First-principles data

DFT (PBEsol) run on BaSrScSbO6 in F-43m finished: orientationally averaged electronic relative permittivity εr,∞ = 4.432, n∞ (orientational average) = 2.105, birefringence n∥ − n⊥ relative to the optic axis = 0.000
MS1 run on Ti3VC2Si2 in P3m1 finished: calculated energy band gap = 0.00 eV
DFT (r2SCAN) run on In4Al2AsBi5 in P3m1, on the lattice of In4Al2AsSb5 finished: ⟨dNN⟩ = 2.705 angstrom, avg. NN distance at the Bi site (4 neighbors) = 2.773 angstrom
DFT (r2SCAN) run on intermetallic Y2RuNi in P4/mmm finished: mean atomic volume = 19.4 Å^3/atom
DFT (PBEsol) run on lutetium indium fluoride LuInF4 in C2/c finished: mean atomic volume = 17.9 Å^3/atom
r2SCAN+D3(BJ)-ATM+SOC run on intermetallic YAgCuIn in Imm2 finished: mean atomic volume = 19.3 Å^3/atom
DFT (PBEsol) run on Cd2SnSiP4 in I-4, (110)-plane biaxial strain: -2.4% (remark: doubtful) finished: orientationally averaged electronic relative permittivity εr,∞ = 11.75, n∞ (orientational average) = 3.427
DFT (r2SCAN) run on Zn3HgW2O8 in P1, -1.2% uniaxial strain along [001] finished: lowest optical phonon frequency at Γ (imaginary shown as negative) = 29.91 cm^-1, orientationally averaged electronic relative permittivity εr,∞ = 6.347, n∞ (orientational average) = 2.519
DFT (r2SCAN) run on BaAsO3 in R3m finished: mean atomic volume = 17.8 Å^3/atom
EAM (force field) run on AgAl in P213 finished: lowest optical phonon frequency at Γ (imaginary shown as negative) = 38.32 cm^-1
DFT (PBEsol) run on NaIrS2 in P-3m1 finished: mh* (harmonic average over directions) = 0.887 m0, Voigt–Reuss–Hill shear modulus = 40.33 GPa, Hill-averaged Young's modulus = 103.2 GPa, C11 = 178.9 GPa, C12 = 62.44 GPa
MS0 run on Ga2Al2BSb5 in R3m finished: DOS within ~0.2 eV of EF = 0.029 states/eV per atom
DFT (r2SCAN) run on lanthanum yttrium oxide LaY3O6 in Cm finished: mean atomic volume = 14.3 Å^3/atom
PBEsol+SOC run on intermetallic RuAg4 in R-3m finished: magnetization M = 0.17 Bohr magnetons per atom
PET-MAD-S 1.6 (machine-learned potential) run on cubic zirconium mononitride, (110)-plane biaxial strain: +0.8% finished: mean atomic volume = 12.3 Å^3/atom; vs measured: unstrained ZrN (Fm-3m): volume 11.99 Å³/atom (diffraction)
DFT (PBEsol) run on Sc2SbP in P63/mmc finished: enthalpy of formation = -1.26 eV atom⁻¹